Calculated properties

Within DFT (PBEsol), NdSn4Sb4 (P3m1) is found to have a density ρ of 6.87 g/cm³ and an electronic density of states at the Fermi level N(E_F) of 0.32 per eV per atom.
Mg2GeTeBr4 (P3m1) was studied in r2SCAN+rVV10, where its density ρ equals 4.20 g/cm³, its E_hull (compound itself excluded from the hull) equals 32 meV per atom and its cohesive energy per atom equals 3.28 eV atom⁻¹.
BiCu3S3 (R-3) was studied in DFT (r2SCAN), where its cell volume per atom equals 19 Å³ per atom. In experiments on BiCu3S3 (P212121), the volume is 19.26 Å³/atom (diffraction).
Re2Os5B4 (R-3m) was studied in DFT (r2SCAN), where its ΔH_f equals -0.2 eV atom⁻¹.